Simulation summary

Compound  Space group  Case  Theory  Volume per atom [Å3/atom]  experimental value
SnSi5Ge6  Cm  +1.2% uniaxial strain along [100]  PET-OMAD-S (machine-learned potential)  22  -
CrFePt₂  No. 123  -  PBEsol  13  -
Ni-Cu compound NiCu$_9$  P$\bar{6}$m2  +1% [11$\bar{2}$0] uniaxial strain  EAM (force field)  12  -
CuAlCr$_4$S$_8$ (copper aluminum chromium sulfide)  F$\bar{4}$3m  (111) biaxial strain, ε = -1%  PET-OMat-S (machine-learned potential)  17  -
normal spinel Zn$_2$SnO$_4$  -  -  r2SCAN  12  -
Hf2TiNbN4  Cmmm  -  r2SCAN  11  -
Pb$_2$ZrTiO$_6$ (lead zirconium titanium oxide)  P4/mmm  Pmmm initial structure  SevenNet-l3i5 (machine-learned potential)  14  -
Mo$_4$S$_3$Se$_5$  P3m1  (0001) biaxial strain, ε = +1.6%  MACE-MPA-0+D3(BJ) (machine-learned potential)  20  -
BaSr$_2$Ti$_3$O$_9$ (barium strontium titanium oxide)  P$\bar{3}$m1  -  r2SCAN  12  -
WZ AlAs  -  -  LDA  22  AlAs (F-43m): volume 22.67 Å³/atom (diffraction)
Ni-Fe compound NiFe  R$\bar{3}$m  (0001) biaxial strain, ε = +1.6%  MACE-MPA-0 (machine-learned potential)  12  unstrained NiFe (P4/mmm): volume 11.49 Å³/atom (diffraction)
Al$_3$P$_2$As  C222  (001) biaxial strain, ε = +1.6%  PBEsol  22  -
AgFeS$_2$O$_8$  C2/m  -  PET-OMat-S (machine-learned potential)  14  -
CoNi2Si6  P-3m1  -4.5% biaxial strain in the (0001) plane  PBE  12  -
ZrTiSe4  P21/m  -  SevenNet-l3i5 (machine-learned potential)  23  ZrTiSe4 (P2/m): volume 23.13 Å³/atom (diffraction)
GaAl$_2$Sb$_3$ (gallium aluminum antimonide)  P3m1  (10$\bar{1}$0) biaxial strain, ε = +2.4%  PBEsol  30  -
Mg10AlAs  Amm2  -2.4% uniaxial strain along [010]  PBEsol  21  -
Si$_2$CGe  P$\bar{4}$m2  -  r2SCAN  15  -
PbWS$_2$Se$_2$  P2/m  -  rev-vdW-DF2  23  -
YSc$_2$InN$_4$ (yttrium scandium indium nitride)  Pmmm  -  MACE-MPA-0 (machine-learned potential)  13  -
SnBiBr (tin bismuth bromide)  P3m1  -  r2SCAN+D3(BJ)  34  -
TiTaNb2N4  P4/mmm  at 3 GPa  optB86b-vdW  10  -
Ag12Sn3Sb  Pmm2  -  PBEsol  18  -
Na$_2$Ti$_3$VO$_9$ (sodium titanium vanadium oxide)  C2/m  -  PBE+U  13  -